BiGaO2Te [I4mm] was studied in SevenNet-l3i5 (machine-learned potential) (remark: without LO-TO splitting), where its highest Γ-point phonon frequency equals 473 1/cm.
Cd2PI [P3m1] (-0.8% equibiaxial strain in (0001)) was studied in rev-vdW-DF2 (remark: without LO-TO splitting), where its highest Γ-point phonon frequency equals 290 1/cm.
Pt3S2Se4 [C2/m] was studied in PBE+D3(BJ) (remark: without LO-TO splitting), where its highest Γ-point phonon frequency equals 309 1/cm.
InGaS2 [R3m] was studied in SevenNet-l3i5+D3(BJ) (machine-learned potential) (remark: without LO-TO splitting), where its highest Γ-point phonon frequency equals 312 1/cm.
Ta2Nb2MoRuN6 [P-6] was studied in SevenNet-0 (machine-learned potential) (remark: without LO-TO splitting), where its highest Γ-point phonon frequency equals 574 1/cm.
Within RPBE, InGaSe2 [P4/mmm] (remark: without LO-TO splitting) is found to have a highest Γ-point phonon frequency of 135 1/cm.
Within MACE-MPA-0 (machine-learned potential), Pb2SbTaO6 [P4/mmm] (remark: without LO-TO splitting) is found to have a highest Γ-point phonon frequency of 672 1/cm.
AuAgTe4 [P2/c] (-0.75% uniaxial strain along [010]) was studied in PET-OMAD-S+D3(BJ) (machine-learned potential) (remark: doubtful: it relaxed to a cell whose proportions differ from the given one's by over 8%; without LO-TO splitting), where its highest Γ-point phonon frequency equals 151 1/cm. Experimentally, unstrained AuAgTe4 (P2/c) has a highest zone-centre phonon of 158 cm⁻¹ (300 K, polarized Raman).
Within DFT-PBEsol, gamma-silicon nitride (remark: without LO-TO splitting) is found to have a highest Γ-point phonon frequency of 955 1/cm. In the lab, Si3N4 (beta, P63/m) shows a highest zone-centre phonon of 1045 cm⁻¹ (ceramic, 300 K, micro-Raman).
Within PET-MAD-S 1.6 (machine-learned potential), gallium phosphide (remark: without LO-TO splitting) is found to have a highest Γ-point phonon frequency of 350 1/cm. In the lab, it shows a highest zone-centre phonon of 366 cm⁻¹ (300 K, infrared reflectivity).
Y6ScInN8 [R-3m] was studied in PET-OMat-S (machine-learned potential) (remark: without LO-TO splitting), where its highest Γ-point phonon frequency equals 561 1/cm.
lonsdaleite germanium (-2.4% equibiaxial strain in (0001)) was studied in DFT-PBEsol (remark: without LO-TO splitting), where its highest Γ-point phonon frequency equals 301 1/cm. In experiments on unstrained Ge (4-layer polytype, P63/mmc), the highest zone-centre phonon is 299 cm⁻¹ (powder, Raman).
Within DFT-PBE, MoSiAs [P4/nmm] (remark: without LO-TO splitting) is found to have a highest Γ-point phonon frequency of 434 1/cm.
Mg3SSeTe [P3m1] was studied in PET-OMat-S (machine-learned potential) (remark: without LO-TO splitting), where its highest Γ-point phonon frequency equals 342 1/cm.
Within SevenNet-0 (machine-learned potential), CaF2-type cobalt disilicide (-1% equibiaxial strain in (001)) (remark: without LO-TO splitting) is found to have a highest Γ-point phonon frequency of 326 1/cm.
Within DFT-PBEsol, CsCl-type AuLi [Pm-3m] (remark: without LO-TO splitting) is found to have a highest Γ-point phonon frequency of 363 1/cm.